Simulation summary

PBEsol run on Ca10Sc2N7 (calcium scandium nitride) (P-3m1) finished: net magnetic moment μ = 0.00 μB/atom
r2SCAN+rVV10 run on LaThSbTe (R3m) finished: volume per atom = 33.0 Å3/atom
HSE06 run on double perovskite tricalcium tungstate finished: calculated E_gap = 4.76 eV [expt.: band gap = 3.6 eV (powder, diffuse reflectance)]
Meep, on r2SCAN+U with the gap of HSE06 run on Cu3Ti2Ta2O12 (copper titanium tantalum oxide) (Pn-3) finished: wire-grid polarizer extinction ratio at 193 nm = 52.0 dB, wire-grid polarizer transmittance at 193 nm = 28 %
r2SCAN run on Li-In-Sn compound Li2In3Sn3 (Imm2), (010) face finished: specific surface energy = 0.58 J/m2
r2SCAN run on Ti3BeB4C (Amm2) finished: r2SCAN electron-phonon resistivity at room temperature in the lowest-resistivity direction = 10.25 μΩ-cm, resistivity anisotropy ρ_max/ρ_min (r2SCAN) = 1.43, Ziman resistivity ρe-ph at T = 77 K (r²SCAN) = 0.38 μΩ-cm, phonon-limited TCR at room temperature = 0.525 % per K, r2SCAN Drude scattering time τ at room temperature = 46.8 fs, r2SCAN plasma frequency = 3.00 eV
r2SCAN run on NiPtO3 (nickel platinum oxide) (R3c) finished: bulk modulus B0 = 226 GPa
r2SCAN+rVV10 run on LiBiSe2 (lithium bismuth selenide) (P-3m1) finished: volume per atom = 24.0 Å3/atom
r2SCAN+rVV10 run on Hg-Cd-Zn compound HgCdZn (C2/c) finished: bulk modulus B0 = 54 GPa
Boltzmann equation in the hybrid HSE06 run on chromium difluoride (Pbca), temperature: 300 finished: mean relative phonon linewidth at room temperature (HSE06) = 2.8 %, relative coherence contribution to the lattice thermal conductivity at room temperature (BTE, HSE06) = 7.84 %
r2SCAN run on Ti-Ga compound TiGa3 (I4/mmm) finished: shear modulus = 67 GPa, modulus of elasticity = 167 GPa
r2SCAN run on MgTi2N3 (magnesium titanium nitride) (C2/m) finished: volume per atom = 9.6 Å3/atom